Calculated properties

PBEsol+D3(BJ)-ATM run on ordered Cs2Te0.5Se0.5 (P4/mmm) finished: bulk modulus = 14 GPa
HSE06 hybrid DFT run on orthorhombic ruthenium diboride, (100)-plane biaxial strain: +1% finished: lowest optical phonon at the zone centre (negative if imaginary) = 151.3 cm⁻¹
DFT-LDA run on stannite CZGSe (I-42m), uniaxially strained by -3.6% along [100], zero transverse strain finished: lowest optical phonon at the zone centre (negative if imaginary) = 55.27 cm⁻¹
r2SCAN+D3(BJ) run on Y2In2Se3S3 (P1) finished: mean electronic relative permittivity = 7.434, long-wavelength refractive index (mean over directions) = 2.727
BEEF-vdW run on CuGaSn (Fmmm) finished: volume = 19.4 Å³ per atom
r2SCAN meta-GGA run on Cu2Al3 (P-3m1) finished: density of states within about 0.4 eV of the Fermi level = 0.221 states/eV per atom, highest zone-centre vibration of the computed cell = 360.9 cm⁻¹
DFT-LDA run on Zr2PtSi2 (Immm) finished: volume = 16.3 Å³ per atom
PET-OMAD-S+D3(BJ) (machine-learned potential) run on Cs4Sn4Br5Cl7 (Pm) finished: highest zone-centre vibration of the computed cell = 263.1 cm⁻¹
GGA-PBEsol run on anti-ReO3 cuprous nitride, (001)-plane biaxial strain: +1.5% finished: volume = 13.7 Å³ per atom; vs lab value: unstrained Cu3N (Pm-3m): volume = 13.87 Å³/atom (diffraction)
LDA+U run on TlFeB2O6 (R-3) (remark: not the ground state) finished: theoretical band gap = 1.40 eV
r2SCAN meta-GGA run on KLi2SbSe3S (Cm) finished: lowest optical phonon at the zone centre (negative if imaginary) = 57.19 cm⁻¹, mean electronic relative permittivity = 4.666, long-wavelength refractive index (mean over directions) = 2.160
HSE06 hybrid DFT run on Al3PAs2 (Imm2) finished: theoretical smallest direct gap = 2.293 eV
PET-OMAD-S (machine-learned potential) run on Ba3Mg3SbAs2H3 (R3) finished: formation energy = -0.80 eV per atom
HSE06 hybrid DFT run on CaCdZn3Se5 (Imm2) finished: theoretical smallest direct gap = 2.184 eV
CAM-B3LYP run on YCuSnSe2S (Cc) finished: theoretical band gap = 4.53 eV
WC run on ZnAlAsS (R3m), biaxially strained by -3.6% in the (0001) plane, cell otherwise fixed finished: energy relative to the unstrained cell = 32.22 meV/atom, mean in-plane stress, positive in tension = -7.234 GPa
r2SCAN meta-GGA run on Zn2Ge2P3Sb (C2) finished: theoretical band gap = 1.01 eV
WC run on YSc2InN (P4/mmm) finished: density of states within about 0.2 eV of the Fermi level = 0.459 states/eV per atom
r2SCAN meta-GGA run on ZrAlSe (P4/nmm), on the lattice of ZrGaSe finished: lowest optical phonon at the zone centre (negative if imaginary) = 100.7 cm⁻¹
SevenNet-l3i5 (machine-learned potential) run on RhAuCuZn (Pmmm) (remark: without LO-TO splitting) finished: highest zone-center phonon = 188 cm⁻¹
HSE06 hybrid DFT run on Cu3Au-type VPt3, uniaxially strained by +3% along [001], zero transverse strain finished: theoretical band gap = 0.00 eV
HSE06 hybrid DFT run on LaPdNiZn (R3m) finished: bulk modulus = 81 GPa
SevenNet-0 (machine-learned potential) run on ScNi2Ga2 (I4/mmm) (remark: doubtful: the cell is unstable against strain in DFT) finished: elastic constant C11 = 94.05 GPa, elastic constant C12 = 114.7 GPa, elastic constant C13 = 106.1 GPa, elastic constant C33 = 138.1 GPa, elastic constant C44 = 23.98 GPa
HSE06 hybrid DFT run on PbGe2 (P-3m1) finished: theoretical band gap = 0.00 eV
r2SCAN+D3(BJ) run on vanadium(V) fluoride (Cc), at 2 GPa (remark: doubtful: two programs disagree under rVV10) finished: volume = 12.4 Å³ per atom; vs lab value: VF5 (Pnma) at ambient pressure: volume = 14.16 Å³/atom (diffraction)
r2SCAN+SOC run on Y2ZnSi (Amm2) finished: formation energy = -0.68 eV per atom
r2SCAN+rVV10 run on TiMoTe4 (Pmmn), at the lattice parameters of ZrMoTe4 finished: density of states within about 0.4 eV of the Fermi level = 0.653 states/eV per atom
PET-OMat-S (machine-learned potential) run on ScNiCu (Cmcm) finished: bulk modulus = 113 GPa
r2SCAN meta-GGA run on V3Pd2 (I4/mmm), on the lattice of V3Au2 finished: lowest optical phonon at the zone centre (negative if imaginary) = 80.01 cm⁻¹
HSE06 hybrid DFT run on Zn4InGaO7 (P63/mmc), -2.4% biaxial strain in the (0001) plane finished: theoretical smallest direct gap = 2.773 eV
r2SCAN+SOC run on CsKH2Br4 (I422) finished: hole mass (harmonic mean over directions) = 1.070 m_e
PBEsol+DMFT run on PtRhCuAl (P42/mmc) finished: theoretical band gap = 0.00 eV